Calculated properties

Q: What does r2SCAN give for orthorhombic ZnSiN2 in Pna21?
A: The mean static relative permittivity εs is 9.3, the average polar phonon energy is 94 meV and the mean phonon energy is 62 meV.

Task: estimate the r2SCAN result for wurtzite zinc sulphide in P6₃mc.
Answer: mean static relative permittivity εs 8.4, average polar phonon energy 43 meV and mean phonon energy 27 meV
In the lab, ZnS (phase not stated) shows a static permittivity of 8.4 (low frequency).

Task: estimate the r2SCAN result for cubic ordered Mg₀.₁₂₅Cd₀.₈₇₅Te in F4̄3m.
Answer: mean static relative permittivity εs 9.9, average polar phonon energy 21 meV and mean phonon energy 14 meV

Q: What does r2SCAN give for RuTe2 in Pa-3?
A: The mean static relative permittivity εs is 24.3, the average polar phonon energy is 30 meV and the mean phonon energy is 20 meV.

Q: What does r2SCAN give for β-strontium cyanamide?
A: The mean static relative permittivity εs is 7.3, the average polar phonon energy is 47 meV and the mean phonon energy is 64 meV.

Q: What does r2SCAN give for forsterite (magnesium orthosilicate) in Pnma?
A: The mean static relative permittivity εs is 6.8, the average polar phonon energy is 85 meV and the mean phonon energy is 58 meV.
In the lab, Mg2SiO4 (Pnma) shows a static permittivity of 6.22 (forsterite, 298 K, at 1 MHz).

Task: estimate the r2SCAN result for monoclinic Ag2 S3 Si1 in P2₁/c.
Answer: mean static relative permittivity εs 10.4, average polar phonon energy 18 meV and mean phonon energy 26 meV

Q: What does r2SCAN give for monoclinic ordered In₀.₅Ga₁.₅O₃ in Cm?
A: The mean static relative permittivity εs is 13.4, the average polar phonon energy is 57 meV and the mean phonon energy is 46 meV.

Q: What does r2SCAN give for zincblende Ge₀.₅Si₀.₅?
A: The mean static relative permittivity εs is 13.0, the average polar phonon energy is 51 meV and the mean phonon energy is 33 meV.

Task: estimate the r2SCAN result for hexagonal Hg2 I1 Na1 O2 in P6₂22.
Answer: mean static relative permittivity εs 9.5, average polar phonon energy 21 meV and mean phonon energy 25 meV

Task: estimate the r2SCAN result for half-Heusler ScNiSb.
Answer: mean static relative permittivity εs 20.7, average polar phonon energy 31 meV and mean phonon energy 23 meV

Task: estimate the r2SCAN result for double perovskite La₂ZnPtO₆.
Answer: mean static relative permittivity εs 20.3, average polar phonon energy 51 meV and mean phonon energy 38 meV

Task: estimate the r2SCAN result for grossite calcium dialuminate.
Answer: mean static relative permittivity εs 8.5, average polar phonon energy 64 meV and mean phonon energy 58 meV
In the lab, it shows a static permittivity of 8.45 (powder, microwave dielectric measurement).

Task: estimate the r2SCAN result for rhombohedral ordered CaSe₀.₅S₀.₅ in R3̄m.
Answer: mean static relative permittivity εs 11.2, average polar phonon energy 38 meV and mean phonon energy 22 meV

Task: estimate the r2SCAN result for calcite-type gallium borate.
Answer: mean static relative permittivity εs 9.6, average polar phonon energy 81 meV and mean phonon energy 70 meV

Q: What does r2SCAN give for monoclinic Ag1 Cd1 Ga1 Te3 in Cm?
A: The mean static relative permittivity εs is 12.4, the average polar phonon energy is 21 meV and the mean phonon energy is 14 meV.

Q: What does r2SCAN give for orthorhombic calcium peroxide (CaO₂) in Pna2₁ (remark: The zero-point shift is larger than 1.5 eV, far beyond any that we have tested, so it's doubtful)?
A: The mean static relative permittivity εs is 8.7, the average polar phonon energy is 57 meV and the mean phonon energy is 42 meV.

Task: estimate the r2SCAN result for tetragonal platinum(II) sulfide (PtS) in P4₂/m.
Answer: mean static relative permittivity εs 16.7, average polar phonon energy 20 meV and mean phonon energy 30 meV

Q: What does r2SCAN give for tetragonal Ag2 Al1 B1 S4 in I4̄?
A: The mean static relative permittivity εs is 8.5, the average polar phonon energy is 42 meV and the mean phonon energy is 33 meV.

Q: What does r2SCAN give for orthorhombic ordered Mg₀.₅Zn₀.₅Se in Pmc2₁?
A: The mean static relative permittivity εs is 7.9, the average polar phonon energy is 35 meV and the mean phonon energy is 22 meV.

Task: estimate the r2SCAN result for wurtz-stannite AgCd₂GaS₄.
Answer: mean static relative permittivity εs 9.0, average polar phonon energy 35 meV and mean phonon energy 23 meV

Q: What does r2SCAN give for Mg(HSeO3)2 in P21/c?
A: The mean static relative permittivity εs is 5.8, the average polar phonon energy is 70 meV and the mean phonon energy is 75 meV.

Task: estimate the r2SCAN result for MgHf2O5 in Cmcm.
Answer: mean static relative permittivity εs 11.4, average polar phonon energy 79 meV and mean phonon energy 45 meV

Task: estimate the r2SCAN result for MgSnSb2 in I-42d.
Answer: mean static relative permittivity εs 13.6, average polar phonon energy 25 meV and mean phonon energy 18 meV